Computed values

When SnZn2O4 [I-42m, no. 121] is calculated with GAM, the mean electronic dielectric constant ε_∞ is 4.015 and the directionally averaged long-wavelength refractive index is 2.004. In the lab, SnZn2O4 (Fd-3m) shows an electronic permittivity of 4.06 (film, optical reflectance) and a refractive index of 2.

We ran PBEsol on Sc2TeS2 [Cc] and found that its volume per atom is 22.6 Å³ per atom.

When CsNaCdS2 [I-4m2] is calculated with r2SCAN, the hole effective mass m_h* harmonically averaged over directions is 0.937 mₑ.

When WTa3 [Fm-3m, no. 225] (using the V3W cell parameters) is calculated with LDA, the electronic density of states near the Fermi level (within about 0.2 eV) is 0.703 states/eV per atom and the mean Fermi speed is 8.466 10⁵ m/s.

We ran SOGGA on InPt2Mg [P4/mmm, no. 123] and found that its electronic density of states near the Fermi level (within about 0.2 eV) is 0.231 states/eV per atom, its mean Fermi speed is 10.71 10⁵ m/s, its unscreened plasma energy averaged over polarisation directions is 7.075 eV, its ω_p (basal plane) is 5.870 eV, its Drude ħω_p (c-axis component) is 9.015 eV and its ⟨ρλ⟩ (orientational average) is 11.91 10⁻¹⁶ Ω m².

When Zn4HgTe5 [R3m, no. 160] (under 1.5 GPa) is calculated with HSE06, the volume per atom is 29.3 Å³ per atom.

We ran LDA on IrPt3 [Pmmm] and found that its ΔE_f is 0.05 eV atom⁻¹.

When MgZn3Ge4O12 [C2] is calculated with r2SCAN, the volume per atom is 11.1 Å³ per atom.

We ran B1WC on thortveitite-type Sc2Si2O7 (ε_[001] = -0.5%, uniaxial) and found that its calculated VBM–CBM gap is 6.12 eV.

We ran PBEsol on ZrNb5C6 [P4/mmm] and found that its ΔE_f is -0.68 eV atom⁻¹.

When GaAg3La2 [Cm, no. 8] is calculated with PET-OMat-S (machine-learned potential), the ΔE_f is -0.41 eV atom⁻¹.

We ran PBEsol on Ti2FeLiO6 [R3, no. 146] (remark: not the ground state) and found that its hole effective mass m_h* harmonically averaged over directions is 2.323 mₑ, its G_VRH is 72.04 GPa, its VRH Young's modulus is 187.3 GPa, its elastic stiffness constant C11 is 290.4 GPa, its elastic stiffness constant C12 is 129.3 GPa and its elastic stiffness constant C13 is 82.84 GPa.